* CsYGeBr6 (#149): r²SCAN+rVV10 quadrupole coupling size (Br) 91.7 MHz, highest NQR line (Br) 50.6 MHz
* Ca2CoIr3 (#166): r²SCAN quadrupole coupling size (Co) 62.7 MHz, highest NQR line (Co) 13.4 MHz
* YCoW2O8 (#3): r²SCAN+U shifted to the HSE06 gap calculated onset above band gap 0.10 eV, onset of direct absorption at 10 per μm 3.98 eV, direct absorption at 589 nm 5.7 per μm, efficiency of an ideal solar cell 0.5 μm thick by direct absorption 28.3 %
* Ca2MnGaS5 (Cmc21): r²SCAN shear modulus 26.6 GPa, Young's modulus 68.0 GPa, Poisson ratio 0.28, density 3.22 g/cm³, hydrostatic bulk modulus 50.1 GPa, universal anisotropy index 0.76
* Pd5Ag4 (#139): r²SCAN elastic constant (C11) 218 GPa, elastic constant (C12) 86.2 GPa, elastic constant (C13) 128 GPa, elastic constant (C33) 178 GPa, elastic constant (C44) 71.4 GPa, elastic constant (C66) 26.1 GPa
* CrF5 (chromium(V) fluoride) (#62): r²SCAN+U+rVV10 mean spins with what they induce (Cr) 1 μB
* Pb4O2SCl2 (#12): r²SCAN+rVV10 volume 24 Å³/atom
* CsHgRuBr6 (#5): r²SCAN+rVV10 electron density of states mass 10 m_e, effective density of conduction states at 300 K 8.3e+20 per cm³, distance to the next conduction band of its spin 1.31 eV, distance to the conduction bottom of the other spin 1.26 eV, hole mass 5.4 m_e, hole density of states mass 4.0 m_e
* Hf6MoAl (#139): r²SCAN width of hyperbolic range 0.00 eV, mean interband ε2 from 800 to 2500 nm 47
* NbO(PO4) (Cc): r²SCAN volume 13 Å³/atom; vs expt.: NbO(PO4) (P4/n): volume 11.97 Å³/atom (298 K, diffraction)
* La2PI2 (P-3m1): r²SCAN+rVV10 electrons per atom (filled shells, La 5d) 2.0, electrons per atom (filled shells, La 4f) 0.2, band centre from the Fermi level (filled shells, La 4f) -2.55 eV, electrons per atom (filled shells, P 3p) 3.8, band centre from the Fermi level (filled shells, P 3p) -2.62 eV, electrons per atom (filled shells, I 5p) 5.2
* CsRb2Br3 (P-3m1): r²SCAN+rVV10 nearest neighbours (Rb–Br) 3.43 Å, nearest neighbours (Cs–Br) 3.59 Å